Computed values

## GaInAsSb in C2/m, at 4 GPa
DFT (PBE) results
density of states within about 0.2 eV of the Fermi level: 0.363 states/eV per atom

## BiInSTe2 in R3m
PBE+D3(BJ) results
density of states within about 0.2 eV of the Fermi level: 0.239 states/eV per atom

## Pd2PtNi5 in Cmmm
DFT (r2SCAN) results
density of states within about 0.2 eV of the Fermi level: 1.206 states/eV per atom
spin polarisation near the Fermi level: -76.49 %
largest spin moment on one atom: 0.878 μB

## ordered Ba0.5Ca0.5GaBi in P2/m, uniaxially strained by -1.2% along [100]
DFT (PBE) results
density of states within about 0.2 eV of the Fermi level: 0.347 states/eV per atom

## ZnRuP2 in R3m
DFT (PBE) results
density of states within about 0.2 eV of the Fermi level: 0.702 states/eV per atom
mean Fermi velocity: 3.853 10⁵ m/s

## ordered Nb0.5Ta0.5SSe in P3m1, (0001) in-plane biaxial strain of -1.5%
PBE+D3(BJ) results
density of states within about 0.2 eV of the Fermi level: 0.823 states/eV per atom
energy relative to the unstrained cell: 7.254 meV/atom
mean in-plane stress, positive in tension: -3.642 GPa

## ordered PtNiGe0.5Si1.5 in Pm
SCAN results
density of states within about 0.2 eV of the Fermi level: 0.333 states/eV per atom

## Ti2PdPtSi4 in Pm, in the Ti2PdNiSi4 lattice
DFT (PBEsol) results
remark: doubtful
density of states within about 0.2 eV of the Fermi level: 0.248 states/eV per atom

## TiAu in Pm-3m, on the lattice of TiZn
PW91 results
density of states within about 0.2 eV of the Fermi level: 1.276 states/eV per atom
mean Fermi velocity: 2.912 10⁵ m/s
spin polarisation near the Fermi level: 24.89 %
largest spin moment on one atom: 0.611 μB
lab value: unstrained TiAu (orthorhombic Pmma): ordered moment 0.15 μB (for Ti, neutron diffraction)

## Ni3Bi4 in C2/m, (001) in-plane biaxial strain of +2%
DFT (PBE) results
density of states within about 0.2 eV of the Fermi level: 0.524 states/eV per atom
energy relative to the unstrained cell: 4.934 meV/atom
mean in-plane stress, positive in tension: 1.777 GPa

## Ga3NAs2 in Imm2
PBE+D3 results
density of states within about 0.2 eV of the Fermi level: 0.035 states/eV per atom

## NbO2 in I4_1/amd, (110)-plane biaxial strain: -1.5%, cell clamped out of plane
DFT (PBEsol) results
density of states within about 0.2 eV of the Fermi level: 0.227 states/eV per atom
energy relative to the unstrained cell: 7.497 meV/atom
mean in-plane stress, positive in tension: -6.553 GPa

## Fe5Ni3Pt2 in R-3m
DFT (PBE) results
density of states within about 0.2 eV of the Fermi level: 1.354 states/eV per atom
spin polarisation near the Fermi level: -77.77 %
largest spin moment on one atom: 2.918 μB

## C15 TiCo2 in Fd-3m
DFT (PBE) results
remark: doubtful: the average over energy may be far from the value at the Fermi level itself, and can even change the other way
density of states within about 0.2 eV of the Fermi level: 1.386 states/eV per atom
spin polarisation near the Fermi level: -26.92 %

## TiWN2 in P-6m2, +2% biaxial strain in the (0001) plane, other dimensions held
DFT (PBE) results
remark: doubtful: the average over energy may be far from the value at the Fermi level itself, and can even change the other way
density of states within about 0.2 eV of the Fermi level: 0.441 states/eV per atom

## VWN2 in Imm2
r2SCAN+rVV10 results
density of states within about 0.2 eV of the Fermi level: 0.518 states/eV per atom
mean Fermi velocity: 3.920 10⁵ m/s

## WRu in P4/mmm
DFT (LDA) results
density of states within about 0.2 eV of the Fermi level: 0.934 states/eV per atom
mean Fermi velocity: 6.403 10⁵ m/s

## CSi7 in Pm, uniaxially strained by -4.5% along [100]
DFT (r2SCAN) results
density of states within about 0.2 eV of the Fermi level: 0.065 states/eV per atom
energy relative to the unstrained cell: 30.83 meV/atom
uniaxial stress, positive in tension: -12.78 GPa

## RhCo4Ag in P-6, (10-10)-plane biaxial strain: +4.5%, cell clamped out of plane
DFT (PBEsol) results
density of states within about 0.2 eV of the Fermi level: 1.000 states/eV per atom
spin polarisation near the Fermi level: -68.85 %
largest spin moment on one atom: 1.909 μB

## SmLaRh2Pt2 in Imm2, (001)-plane biaxial strain: +3%, cell clamped out of plane
DFT (PBE) results
density of states within about 0.2 eV of the Fermi level: 1.925 states/eV per atom
spin polarisation near the Fermi level: 72.14 %
largest spin moment on one atom: 5.556 μB

## MnCo in P-6m2
DFT (r2SCAN) results
density of states within about 0.2 eV of the Fermi level: 1.292 states/eV per atom
mean Fermi velocity: 3.197 10⁵ m/s

## rock-salt ZrN
SCAN results
density of states within about 0.2 eV of the Fermi level: 0.322 states/eV per atom
mean Fermi velocity: 10.52 10⁵ m/s

## LiNbCl3 in P6_3/mmc
DFT (r2SCAN) results
remark: doubtful
density of states within about 0.2 eV of the Fermi level: 0.405 states/eV per atom

## SnZnSSe in P4/mmm, in the PbZnSSe lattice
DFT (PBE) results
density of states within about 0.2 eV of the Fermi level: 0.234 states/eV per atom
mean Fermi velocity: 7.824 10⁵ m/s